First-principles data

* (11-20)-oriented GeMoRu surface (space group P-6m2), 4.2 Å thick layer: r²SCAN computed bandgap energy 0.00 eV
* FeRh2Pt (space group I-4m2), (100) surface, 3.8 Å film: vdW-DF-C09 computed bandgap energy 0.00 eV
* (1 1 0)-oriented NbPdZn2 surface (space group P4/mmm), 8.1 Å thick layer: LDA computed bandgap energy 0.00 eV
* (1 0 0)-oriented matlockite-type BaClF surface, 8.7 Å thick layer: HSE06 computed bandgap energy 6.24 eV
* PbSe6Sn5 (space group C2/m): r²SCAN+rVV10 computed bandgap energy 0.00 eV
* Ge3Mn4Sc4Si (space group Pm): HISS (remark: not the ground state) computed bandgap energy 0.00 eV
* MoPt3 (space group I4/mmm): HSE06 computed bandgap energy 0.00 eV
* (1 0 0)-oriented AlCuZn2 surface (space group I4/mmm), 3.8 Å thick layer: rev-vdW-DF2 computed bandgap energy 0.00 eV
* (1 0 1)-oriented AlNb5Sn2 surface (space group I4/mcm), 6.9 Å thick layer: PBEsol computed bandgap energy 0.00 eV
* (1 0 0)-oriented N2OTaY surface (space group Pnma), 11.4 Å thick layer: HSE06 computed bandgap energy 3.19 eV [observed: bulk N2OTaY (alloy, Pnma): band gap = 2.1 eV (diffuse reflectance)]
* (11-20)-oriented FeGeTa surface (space group P63mc), 4.1 Å thick layer: PBEsol+DMFT computed bandgap energy 0.00 eV
* Ru2PtGa3, (010) film, about 13 Å thick ({110} on the underlying cubic axes), with Cu for the outermost Ru: LDA computed bandgap energy 0.00 eV